Computed values

HfTaCoSi2 (hafnium tantalum cobalt silicide) [I-4m2, No. 119] was studied in MACE-MPA-0 (machine-learned potential), where its frequency of the lowest Γ-point optical mode (negative values denote imaginary frequencies) equals -111.8 cm^-1. Within HSE06, Al2TaC2 (aluminum tantalum carbide) [C2/m, No. 12] (C2/m order) (remark: doubtful: it includes the strain energy of another functional's geometry) is found to have a relative energy vs. C2/c ordering of 4.997 meV atom⁻¹. Xe [Fm-3m] was studied in GW (G0W0 from PBEsol), where its computed band gap equals 9.45 eV. Experimentally, Xe (solid, Fm-3m) has a band gap of 9.33 eV. PtGeNiSi3 [Pm, No. 6] was studied in SevenNet-0 (machine-learned potential), where its atomic volume equals 15.7 Å³/atom. Within optB88-vdW, CaZnSb2 [I4/mmm] (remark: doubtful: it includes the strain energy of another functional's geometry) is found to have a ΔHf of -0.53 eV atom⁻¹. Within r2SCAN, Mg3GaN3 (magnesium gallium nitride) [P63/mmc, No. 194] is found to have a hole effective mass mh* harmonically averaged over directions of 0.857 m₀, an isotropic shear modulus μ (Hill approximation) of 30.85 GPa, a VRH Young's modulus of 84.04 GPa, a stiffness matrix element C11 of 147.6 GPa and a stiffness matrix element C12 of 86.39 GPa. Within CAM-B3LYP, CdHg2ZnTe4 [I-4] (-1.6% biaxial strain in the (001) plane) is found to have a computed band gap of 2.95 eV. MgPt5Pd2 intermetallic [I4/mmm, No. 139] was studied in MACE-MPA-0 (machine-learned potential), where its isotropic shear modulus μ (Hill approximation) equals 69.85 GPa, its VRH Young's modulus equals 186.4 GPa, its stiffness matrix element C11 equals 241.4 GPa, its stiffness matrix element C12 equals 159.2 GPa, its stiffness matrix element C13 equals 157.4 GPa and its stiffness matrix element C33 equals 257.5 GPa. BaRu2SiP [I4mm, No. 107] was studied in PBEsol, where its atomic volume equals 19.3 Å³/atom. Within LDA, MnBiO3 (manganese bismuth oxide) [Pm-3m, No. 221] is found to have a computed band gap of 0.00 eV. In the lab, MnBiO3 (monoclinic distorted perovskite, C2/c) shows a band gap of 0.9 eV (powder, soft X-ray emission and absorption). LiGaSTe [Cc, No. 9] was studied in PBEsol (remark: doubtful), where its CBM effective mass equals 0.27 m₀. Mn4Co2PdNi [Amm2] was studied in PET-OMat-S (machine-learned potential) (remark: doubtful: the cells may differ in a second way, such as a distortion that only some of them made, so their differences needn't come from the stated change), where its atomic volume equals 12.8 Å³/atom. Within BEEF-vdW, ScPd6Bi intermetallic [P4/mmm, No. 123] is found to have an atomic volume of 17.3 Å³/atom. HfTiRuNi intermetallic [P4mm, No. 99] was studied in HSE06, where its D(E) averaged from about 0.2 eV below to about 0.2 eV above EF equals 0.502 states/eV per atom and its ⟨vF⟩ equals 5.478 10⁵ m/s. Within MACE-MPA-0 (machine-learned potential), Y4PdAu2Zn intermetallic [R-3m, No. 166] (on the lattice of Y4PdCu2Zn) is found to have a B0 of 95 GPa. Sr3PtIn3Sn2 intermetallic [P-62m, No. 189] was studied in LDA (remark: doubtful: it includes the strain energy of another functional's geometry), where its ΔHf equals -0.69 eV atom⁻¹.